Q: What does DFT (PBE) give for a neutral O vacancy (3-fold site) in MgV2O6 (C2/m) (27-atom cell, from the pure elements)?
A: The ΔE_f is 4.30 eV.

Q: What does DFT (PBEsol) give for a neutral missing Ti atom (VTi) in TiWAl₆ (Cmmm) (32-atom cell)?
A: The electronic DOS in a window of about ±0.4 eV centered on the Fermi energy is 0.325 states/eV per atom.

Task: estimate the DFT (PBEsol) result for CaAl₂Ge₂ (P3̄m1) (remark: doubtful: it includes the strain energy of another functional's geometry).
Answer: heat of formation -0.40 eV/atom

Q: What does DFT (PBE) give for Ta2N (P-31m)?
A: The electronic DOS in a window of about ±0.4 eV centered on the Fermi energy is 0.369 states/eV per atom.

Q: What does DFT (PBEsol) give for neutral antisite Al on the Mn sublattice (AlMn) in C38-type manganese aluminum germanide (24-atom cell)?
A: The mean outward displacement of first-shell atoms from the defect site is 0.037 Å and the max. displacement of host atoms is 0.155 Å.

Task: estimate the DFT (PBE) result for a neutral interstitial C atom (Cᵢ) in PdCrO₂ delafossite (28-atom cell, from the pure elements) (remark: not the ground state).
Answer: ΔE_f 2.65 eV

Q: What does DFT (PBEsol) give for a Sn dopant on a Ga site (SnGa) in gallium phosphide (I4̄m2) (under +2.4% of biaxial strain in the (001) plane, 6.25% Sn)?
A: The lattice parameter along the a axis is 3.936 Å, the c is 5.344 Å, the ⟨d_NN⟩ (dopant site, 4-fold coordination) is 2.528 Å and the lattice volume change on a per-atom basis is 0.510 %.

In experiments on SnO (P4/nmm), the optical gap is 4.2 eV (nanostructure, 1 layer, electron energy-loss onset).
Task: estimate the optB88-vdW result for an atomically thin sheet of α-tin monoxide (4 layers).
Answer: calculated energy band gap 0.84 eV

Q: What does PBE+D3(BJ) give for the (112̄0) surface of AlB₃P₂As₂ (R3m) (5.1 Å film) (remark: doubtful: it includes the strain energy of another functional's geometry)?
A: The surface energy γ is 1.51 J m-2.

Q: What does RPBE give for the (112̄0) surface of MgCd₂Te₃ (P3m1) (4.7 Å film) (remark: doubtful: it includes the strain energy of another functional's geometry)?
A: The surface energy γ is 0.19 J m-2.

Q: What does Stillinger-Weber (force field) give for CdZn₄S₃Te₂ (R3m)?
A: The elastic tensor component C44 is 27.91 GPa, the ν_VRH is 0.325, the longitudinal sound velocity v_l (polycrystalline) is 5.282 km s⁻¹, the polycrystalline transverse sound velocity is 2.689 km s⁻¹ and the Θ_D (elastic) is 310.1 K.

Task: estimate the DFT (PBE) result for B substituting for N (next to 6 W) in W3MoN4 (Cm) (1 in 12).
Answer: lattice parameter along the a axis 7.613 Å, b-axis lattice constant 2.888 Å, c 7.644 Å, ⟨d_NN⟩ (dopant site, 6-fold coordination) 2.213 Å and lattice volume change on a per-atom basis 0.568 %